First-principles data

## fcc Al
PBE results
bulk modulus: 78 GPa
expt.: bulk modulus 76 GPa (polycrystal, average value)

## rock-salt YN in Fm$\bar{3}$m, #225
PBEsol results
bulk modulus: 171 GPa

## TiTa$_2$NbAl$_8$ in Imm2, #44
PET-OMAD-S (machine-learned potential) results
bulk modulus: 126 GPa

## ordered ScGa$_{0.5}$Al$_{0.5}$O$_3$ in R3, #146
MACE-MPA-0 (machine-learned potential) results
bulk modulus: 175 GPa

## RuCu2Al in F-43m
SevenNet-0 (machine-learned potential) results
bulk modulus: 167 GPa

## TlBiS$_2$ in P6$_3$/mmc, #194
PBEsol results
bulk modulus: 47 GPa
expt.: TlBiS2 (R-3m): bulk modulus 37.6 GPa

## PbSiO$_3$ in Cmcm, #63
MACE-MPA-0+D3(BJ) (machine-learned potential) results
bulk modulus: 123 GPa
expt.: PbSiO3 (P2/c): bulk modulus 52 GPa (synchrotron X-ray diffraction in a diamond anvil cell with helium)

## NbP in P$\bar{6}$m2, #187
AM05 results
bulk modulus: 202 GPa
expt.: NbP (I41md): bulk modulus 207 GPa (synchrotron XRD in a diamond anvil cell)

## OsCoNiSi$_6$ in Imm2, #44
MACE-MPA-0 (machine-learned potential) results
bulk modulus: 170 GPa

## Ni4TiPbO8 in F-43m
PBEsol results
remark: not the ground state
bulk modulus: 173 GPa

## Ta5WN3 in Cm
MACE-MPA-0 (machine-learned potential) results
bulk modulus: 298 GPa

## InTe in P6$_3$/mmc, #194
PET-OMAD-S+D3(BJ) (machine-learned potential) results
bulk modulus: 29 GPa
expt.: InTe (I4/mcm): bulk modulus 28.7 GPa (high-pressure diffraction)

## ordered Ga$_{0.2}$Sc$_{0.6}$Al$_{0.2}$N in Cm, #8
PET-OMAD-S (machine-learned potential) results
bulk modulus: 211 GPa

## TiGeO$_4$ in Cmmm, #65, in the SnGeO$_4$ lattice
PBE results
bulk modulus: 133 GPa

## body-centered cubic K
r²SCAN+D3(BJ) results
bulk modulus: 4 GPa
expt.: bulk modulus 3.1 GPa (bcc, 298 K)

## ScTaO$_4$ in Pnc2, #30
PBEsol results
bulk modulus: 181 GPa